With DD-PBE0, we obtain for Mo2Hg2O7 in P2/c a calculated widest gap near the Fermi level of 3.470 eV and a calculated gap between filled and empty levels of 3.470 eV.
Calculations on a neutral H vacancy (site 2 of 3) in LiYB4H16 in P-42m (44-atom cell) with DFT (LDA) yield a calculated widest gap near the Fermi level of 2.478 eV and a calculated gap between filled and empty levels of 0.600 eV.
With hybrid DFT (HSE06), we obtain for Ga substituting for Sn in SnCaF6 in Fm-3m (1 in 4) a calculated widest gap near the Fermi level of 6.677 eV, a calculated gap between filled and empty levels of 0.938 eV, a net spin moment of the cell of 1 μB and a largest spin moment on one atom of 0.158 μB.
Calculations on Mg16O4AsS11 in Cm with PBEsol+D3 (remark: doubtful) yield a calculated widest gap near the Fermi level of 1.517 eV.
With HISS, we obtain for FeLiCsS2 in Cmme a calculated widest gap near the Fermi level of 3.071 eV, a calculated gap between filled and empty levels of 3.071 eV and a largest spin moment on one atom of 3.595 μB.
Calculations on Se substituting for Ag in chalcopyrite GaAgTe2 (1 in 8) with hybrid DFT (HSE06) yield a calculated widest gap near the Fermi level of 0.862 eV and a calculated gap between filled and empty levels of 0.000 eV. In experiments on undoped GaAgTe2 (I-42d), the band gap is 1.32 eV.
With DFT (LDA), we obtain for a neutral Ga-on-Al antisite defect (site 2 of 2) in Al2GaB3N6 in Pm (24-atom cell) a calculated widest gap near the Fermi level of 3.031 eV and a calculated gap between filled and empty levels of 3.031 eV.
Calculations on a neutral Se interstitial in Zn7Se5Te2 in R3m (42-atom cell) with DFT (r2SCAN) yield a calculated widest gap near the Fermi level of 1.015 eV and a calculated gap between filled and empty levels of 1.015 eV.
With DFT-PBEsol, we obtain for P substituting for Te (next to 2 Mg and 2 Zn) in ordered Mg0.25Zn0.75S0.25Te0.75 in Pm (1 in 12) a calculated widest gap near the Fermi level of 0.617 eV and a calculated gap between filled and empty levels of 0.000 eV.
With DFT (r2SCAN), we obtain for a neutral Al-on-Ga antisite defect in a sheet of AlGaSe3 (30-atom cell) a calculated widest gap near the Fermi level of 2.205 eV and a calculated gap between filled and empty levels of 2.205 eV.
Calculations on Fe substituting for Mn in ilmenite-type MnCoO3 (1 in 8) with r²SCAN+rVV10 yield a calculated widest gap near the Fermi level of 0.540 eV and a calculated gap between filled and empty levels of 0.000 eV.
Calculations on cooperite (PtS) with B1WC yield a calculated widest gap near the Fermi level of 1.615 eV and a calculated gap between filled and empty levels of 1.615 eV. Experiment gives it an optical gap of 0.8 eV (300 K, direct).
With hybrid DFT (HSE06), we obtain for Sb substituting for Se (next to 3 Mg and 1 Zn) in Zn5MgS4Se2 in P3m1 (1 in 6) (remark: doubtful: a hybrid seldom loses a moment, so this one has probably kept a false state from its start) a calculated widest gap near the Fermi level of 1.297 eV, a calculated gap between filled and empty levels of 0.000 eV, a net spin moment of the cell of 0.000 μB and a largest spin moment on one atom of 0.000 μB.
With hybrid DFT (HSE06), we obtain for a neutral Ge-on-Si antisite (site 1 of 4) in Sn3Si4Ge7 in Imm2 (28-atom cell) a calculated widest gap near the Fermi level of 0.484 eV and a calculated gap between filled and empty levels of 0.484 eV.
With DSH, we obtain for M-type TaGdO4 in C2/c a calculated widest gap near the Fermi level of 6.568 eV, a calculated gap between filled and empty levels of 6.568 eV and a largest spin moment on one atom of 6.984 μB.
Calculations on P substituting for Sb (site 1 of 3) in ordered In0.875Al0.125As0.625Sb0.375 in Pm (1 in 6) with HISS yield a calculated widest gap near the Fermi level of 0.652 eV and a calculated gap between filled and empty levels of 0.652 eV.